1. ruthenium hydride RuH$_{3}$ [Pm$\bar{3}$m]: WC atomic volume 5.5 Å3/atom
2. α-Mg$_{2}$C$_{3}$, P = 6 GPa: HSE06 atomic volume 11.8 Å3/atom
3. Ge$_{2}$H$_{6}$O$_{2}$S [Cmcm]: HSE06+D3 (remark: doubtful: two programs disagree under rVV10) atomic volume 14.3 Å3/atom
4. MoCo5Pt6 [Immm], at 2 GPa: SevenNet-l3i5 (machine-learned potential) atomic volume 13.7 Å3/atom
5. zinc blende GaN: PBEsol atomic volume 11.4 Å3/atom [experiment: GaN (P63mc): volume = 11.52 Å³/atom (diffraction)]
6. scandium gallium nitride Sc$_{5}$GaN$_{6}$ [C2/m], (001) biaxial strain, ε = +1%: HSE06 atomic volume 11.3 Å3/atom
7. M-Nb$_{2}$O$_{5}$ [I4/mmm]: r2SCAN atomic volume 14.2 Å3/atom [experiment: volume = 14.29 Å³/atom (diffraction)]
8. WCo3CuAl3 [P4mm]: PBEsol atomic volume 12.5 Å3/atom
9. Mg2Sn2PAs3 [Cc]: MACE-MPA-0 (machine-learned potential) atomic volume 27.6 Å3/atom
10. MnI3 [P63/mcm], spins parallel: rev-vdW-DF2 atomic volume 33.5 Å3/atom
11. C$_{4}$H$_{4}$O$_{2}$ [P2$_{1}$], P = 1.5 GPa: r²SCAN+D3(BJ) atomic volume 8.8 Å3/atom [experiment: C4H4O2 (P21) at ambient pressure: volume = 10.63 Å³/atom (190 K, diffraction)]
12. lanthanum gold antimonide LaAuSb [P6$_{3}$/mmc]: PET-MAD-S 1.6 (machine-learned potential) atomic volume 27.0 Å3/atom [experiment: volume = 26.13 Å³/atom (295 K, diffraction)]